First-principles data

Experiment gives BaP2Zn2 (I4/mmm) an ionisation energy of 4.9 eV (powder, photoelectron yield spectroscopy). With DFT (r2SCAN), we obtain for the (001) face of BaP2Zn2 in I4/mmm, tetragonal (top layer a half-occupied layer of Ba, then P, from the bulk band edges) (remark: The ionisation energy lies outside the usual range, so it may be wrong) an ionization energy of 1.1 eV. With hybrid DFT (HSE06), we obtain for the (102) surface of KPdPS4 in P42/mnm (ending in half a plane of P over S, from the bulk band edges) an ionization energy of 6.1 eV. With hybrid DFT (HSE06), we obtain for the (010) surface of PrSiP3 in Pna21 (ending in P over Si2P, from the bulk band edges) (remark: 4f levels left out) an ionization energy of 5.7 eV. Calculations on the (100) face of BiCu2O2S2Y in P4mm, tetragonal (top layer YCuOS, then BiCuOS, from the bulk band edges) with hybrid DFT (HSE06) yield an ionization energy of 5.2 eV. With hybrid DFT (HSE06), we obtain for the (010) surface of TeO2 in C2/c (ending in Te over 2 O, from the bulk band edges) an ionization energy of 5.8 eV. With hybrid DFT (HSE06), we obtain for the (001) face of Ge7Si25 in P1, triclinic (top layer Ge3Si, then 4 Si, from the bulk band edges) an ionization energy of 5.1 eV. Calculations on the (001) face of LuO9Ru3 in P2_1/m, monoclinic (top layer a half-occupied layer of Ru, then O, from the bulk band edges) with hybrid DFT (HSE06) yield an ionization energy of 7.7 eV. With hybrid DFT (HSE06), we obtain for the (102) face of BeN4Si2Zn in I-4, tetragonal (top layer ZnBeSi2N3, then N, from the bulk band edges) an ionization energy of 7.2 eV. Calculations on the (11-22) face of O6RuSrTa in P312, trigonal (top layer O, then SrRuTaO4, from the bulk band edges) with DFT (r2SCAN) yield an ionization energy of 6.4 eV. With DFT (r2SCAN), we obtain for the (100) face of CaFe2LaO6 in Pmn2_1, orthorhombic (top layer CaLaO2, then 2 O, from the bulk band edges) an ionization energy of 3.0 eV. With hybrid DFT (HSE06), we obtain for the (001) face of barite-type BaBeF4 (top layer F, then F and Ba, from the bulk band edges) an ionization energy of 10.0 eV. With hybrid DFT (HSE06), we obtain for the (101) surface of Ag3CuIn4Te8 in P-4 (ending in Te over Te, 2 In, Te, Te and 2 In, from the bulk band edges) an ionization energy of 5.4 eV. With hybrid DFT (HSE06), we obtain for the (001) face of K3NpO4(OH)2·2H2O in P2_1/c, monoclinic (top layer O2H, then H, from the bulk band edges) an ionization energy of 6.8 eV. With DFT (r2SCAN), we obtain for the (112) face of B2Cu2O6Sr in I4/mcm, tetragonal (top layer O (out of 3 O), then B, 2 O, Cu, 2 O (out of 3 O) and Sr2Cu2B2O2, from the bulk band edges) an ionization energy of 5.6 eV. With hybrid DFT (HSE06), we obtain for the (010) face of Ca3MgO4 in Pmmm, orthorhombic (top layer CaMgO2, then Ca2O2, from the bulk band edges) an ionization energy of 5.6 eV. Calculations on the (001) face of BiCuO3 in Pnma, orthorhombic (top layer Bi (out of Bi2Cu2), then 2 O, O, BiCu2 (out of Bi2Cu2) and O, from the bulk band edges) with hybrid DFT (HSE06) yield an ionization energy of 4.2 eV. With r2SCAN+U, we obtain for the (010) face of O4TiV in C2/m, monoclinic (top layer O4TiV, then O4TiV, from the bulk band edges) an ionization energy of 5.8 eV. With hybrid DFT (HSE06), we obtain for the (001) face of AlIn2P3 in I-4m2, tetragonal (top layer a half-occupied layer of In, then P and In, from the bulk band edges) an ionization energy of 4.7 eV. With DFT (r2SCAN), we obtain for the (100) face of half-Heusler AsCoTi in F-43m, cubic (top layer a half-occupied layer of Co, then TiAs, from the bulk band edges) an ionization energy of 4.4 eV. Calculations on the (100) surface of Zn3P2S8 in P-4n2 (ending in half a plane of P2S4 over 2 S, from the bulk band edges) with hybrid DFT (HSE06) yield an ionization energy of 6.9 eV. With DFT (r2SCAN), we obtain for the (010) face of Bi3O7Ta in C222_1, orthorhombic (top layer O (out of 4 O), then 2 Bi, 3 O (out of 4 O) and 2 O, from the bulk band edges) an ionization energy of 5.1 eV. With hybrid DFT (HSE06), we obtain for the (001) face of BaCoLa2S5 in I4/mcm, tetragonal (top layer a half-occupied layer of S, then BaCo, from the bulk band edges) an ionization energy of 6.8 eV. With r2SCAN+rVV10, we obtain for the (103) surface of Sr4As2O in I4/mmm (ending in half a plane of Sr over As, from the bulk band edges) an ionization energy of 2.0 eV. Calculations on the (101) surface of T-La2CuO4 in I4/mmm (ending in CuO over O, from the bulk band edges) with DFT (r2SCAN) yield an ionization energy of 4.7 eV.